First-principles data

| compound | symmetry | method | remark | result | measured |
|---|---|---|---|---|---|
| Sc3Fe7B2 | R-3m | DFT-r2SCAN | - | largest atomic magnetic moment 2.62 μB; magnetisation μ_0M 0.97 T; abs(P(E_F)) 3.8 %; lowest energy among non-FM spin configurations, referenced to FM 20 meV per magnetic atom | - |
| IrY3O | Cmcm, no. 63 | DFT-r2SCAN | - | computed E_gap 0.00 eV | - |
| Mg2NCl | R-3m, no. 166 | diffusion Monte Carlo on cohesion (with LDA's fixed nodes, against r2SCAN) | - | diffusion Monte Carlo correction to the cohesive energy -0.09 eV/atom | - |
| KInF4 | Cmcm | DFT-HSE06 | - | computed direct gap E_g^dir 6.77 eV | - |
| Sc2Ba3S6 | I4/mmm, no. 139 | DFT-r2SCAN | - | shear modulus of elasticity 25 GPa; Young's modulus E 65 GPa | - |
| LaTe3(010) surface | Cmcm, no. 63 | r2SCAN+rVV10 | - | work function 5.21 eV | LaTe3 (Cmcm): work function 4.7 eV (film, 20 nm, (010) face, Kelvin probe force microscopy immediately after exfoliation) |
| As4S4 | C2/c, no. 15 | r2SCAN+D4 | - | computed direct gap E_g^dir 2.09 eV | - |
| BeNb4C2 | Cmcm, no. 63 | DFT-r2SCAN | - | ρ_calc 7.32 g/cc; signed distance to the hull of all other phases (positive above) -3 meV/atom; cohesive energy 6.94 eV/atom; total DOS at the Fermi energy 0.35 per eV per atom | - |
| Zn2SeS | P-4m2, no. 115 | DFT-HSE06 | - | mean atomic volume 21.5 Å^3/atom | - |
| BaAs2(011) surface | Pc, no. 7 | DFT-r2SCAN | may be polar | surface energy per unit area 0.52 J m⁻² | - |
| Li2Te | P63/mmc | DFT-r2SCAN | - | net magnetization 0.00 μB per atom | - |
| CrZn3N4 | Pmn2_1, no. 31 | DFT-r2SCAN | - | formation energy from the elements -0.27 eV/atom | - |
| half-Heusler CdLiSb(110) surface | - | DFT-r2SCAN | - | IP 4.19 eV | - |
| HfCa2O4 | Pbam, no. 55 | DFT-r2SCAN | - | shear modulus of elasticity 76 GPa; Young's modulus E 192 GPa | - |
| SnSr2S4(110) surface | Ama2, no. 40 | r2SCAN+rVV10 | - | IP 6.52 eV | - |
| MgScAlO4 | R3m | a learned potential, Reuss's bound at 300 K, on a structure that the potential relaxed and DFT didn't | - | MLIP-predicted bulk modulus (Reuss average) at 300 K 177.3 GPa | MgScAlO4 (rhombohedral YbFe2O4-type layered, R-3m): bulk modulus 143 GPa (300 K, high-pressure synchrotron powder XRD) |
| NiCuSr2N2 | P2_1/c, no. 14 | DFT-r2SCAN | - | largest atomic magnetic moment 0.76 μB; magnetisation μ_0M 0.11 T; abs(P(E_F)) 99 %; lowest energy among non-FM spin configurations, referenced to FM 6 meV per magnetic atom | - |
| defect chalcopyrite Ga2HgS4 | I-4, no. 82 | DFT-HSE06 | - | computed E_gap 2.70 eV | band gap 2.84 eV (defect chalcopyrite, 298 K) |
| NiDy3Si2 | Pnma, no. 62 | PBEsol+DMFT at 600 K with a fixed double counting | 4f levels left out | proportion of states on the magnetic ions at the poorer edge of the DMFT band gap, defined as 0 if the gap is absent or set by a broad band 0.00 % | - |
| double perovskite RuLa2NaO6 | - | DFT-r2SCAN | - | ρ_calc 6.20 g/cc; signed distance to the hull of all other phases (positive above) -39 meV/atom; cohesive energy 5.87 eV/atom | - |
| V2HfO6 | Pbcn, no. 60 | HSEsol | the magnetic order is undecided | largest atomic magnetic moment 0.75 μB; magnetisation μ_0M 0.26 T; lowest energy among non-FM spin configurations, referenced to FM 0.0 meV per magnetic atom | - |
| olivine-type Mn2SiS4 | Pnma, no. 62 | DFT-r2SCAN | - | computed direct gap E_g^dir 1.44 eV | - |
| Cr6O11(01-1) surface | P-1, no. 2 | DFT-r2SCAN | - | surface energy per unit area 1.45 J m⁻² | - |
| SnHgTl2Te4 | I-42m, no. 121 | r2SCAN+rVV10 | - | shear modulus of elasticity 15 GPa; Young's modulus E 37 GPa | - |